Simulation summary

Calculations on the (001) surface of Sr2Bi2O4Se (space group I4/mmm) with r²SCAN+rVV10 yield an electron work function of 2.7 eV.
With DFT (r2SCAN), we obtain for CdZnAsCl (space group Pna2₁) a net magnetization of 0.0 μ_B/atom.
With DFT (r2SCAN), we obtain for iron silicide (FeSi) (space group Pm3̄m) a shear elastic modulus of 139 GPa and a Young's modulus E of 355 GPa. When FeSi (P213) is measured, the shear modulus is 116.5 GPa (ultrasonic interferometry with synchrotron X-rays) and the Young's modulus is 310 GPa.
Calculations on barium strontium vanadium oxide (Ba₂Sr₃V₃O₁₃) (space group P3̄) with r²SCAN+U yield a shear elastic modulus of 34 GPa and a Young's modulus E of 88 GPa.
Calculations on the (110) face of Ir-Cu-Be compound Ir₃CuBe₄ (space group Im3̄m) with DFT (r2SCAN) yield an E_surf of 2.5 J m⁻².
Calculations on Zr9Sn4C6 (space group R-3m) with DFT (r2SCAN) yield a shear elastic modulus of 98 GPa and a Young's modulus E of 241 GPa.
With r²SCAN+rVV10, we obtain for PbICl (space group P4/nmm) a calculated energy band gap of 3.0 eV.
With DFT (r2SCAN), we obtain for the (001) face of sodium palladium silicide (Na₃Pd₁₃Si₂) (space group P4/mmm) an E_surf of 1.0 J m⁻².
With DFT (r2SCAN), we obtain for tantalum selenide (Ta₂Se) (space group P4/nmm) a volumetric mass density of 12.50 g/cm3, a formation energy ΔE_cp relative to the most competing phases of 6 meV atom⁻¹, a cohesion energy of 6.67 eV per atom and an electronic DOS g(E_F) of 0.68 per eV per atom.
Calculations on the (0001) face of lead gadolinium indium oxide (PbGd₁₂In₃O₂₄) (space group R3̄) with DFT (r2SCAN) yield an E_surf of 1.2 J m⁻².
With r²SCAN+rVV10, we obtain for cadmium aluminum fluoride (CdAl₂F₈) (space group P4₂/n) a volumetric mass density of 3.63 g/cm3, a formation energy ΔE_cp relative to the most competing phases of 102 meV atom⁻¹ and a cohesion energy of 4.88 eV per atom.
Calculations on nickel copper zinc germanide (Ni₂Cu₂Zn₃Ge) (space group P4/mmm) with r²SCAN+rVV10 yield a ΔH_f of -0.1 eV per atom.
With DFT (r2SCAN), we obtain for the (111) face of Ta₃RhGe₂C (space group Fd3̄m) an E_surf of 1.9 J m⁻².
Calculations on the Lu-Hf compound Lu₂Hf₃ (space group Cmcm) with DFT (r2SCAN) yield a net magnetization of 0.0 μ_B/atom.
With B3LYP, we obtain for cadmium zinc oxide (CdZnO₂) (space group P3m1) a net magnetization of 0.0 μ_B/atom.
With r²SCAN0, we obtain for Sr16LaHf15O47F (space group P1) a ΔH_f of -3.7 eV per atom.
With PBE0, we obtain for molybdenum mercury boride (MoHgB) (space group Imma) a calculated energy band gap of 0.0 eV.
Calculations on the (100) face of zircon GdVO₄ with DFT (r2SCAN) yield an E_surf of 0.6 J m⁻².
Calculations on yttrium silver selenide (YAgSe₂) (space group P4̄2₁m) with DFT (r2SCAN) yield a ΔH_f of -1.4 eV per atom.
With DFT (r2SCAN), we obtain for L12-ordered CoNi₃ a volumetric mass density of 9.16 g/cm3, a formation energy ΔE_cp relative to the most competing phases of 29 meV atom⁻¹, a cohesion energy of 4.66 eV per atom and an electronic DOS g(E_F) of 1.27 per eV per atom.
Calculations on Ag₂CdSnSe₃S (space group Cm) with r²SCAN+rVV10 yield a ΔH_f of -0.4 eV per atom.
Calculations on barium hafnium tin sulfide (Ba₂HfSnS₆) (space group P2₁/c) with hybrid DFT (HSE06) yield a calculated direct band gap of 1.36 eV and a calculated E_g^SOC of 1.35 eV.
Calculations on the (0001) surface of Sc2Au2B3 (space group P-3m1) with DFT (r2SCAN) yield an E_surf of 0.9 J m⁻².
With DFT (r2SCAN), we obtain for the Ni-Pd-Pt compound Ni₂PdPt₂ (space group R3̄m) a largest atom-resolved magnetic moment of 1.11 μ_B, a magnetic polarization J of 0.00 T, an abs((N_↑ − N_↓)/(N_↑ + N_↓)) at E_F of 0.00 % and an energy gain of the FM state over the most stable alternative spin configuration of -19.9 meV per magnetic atom.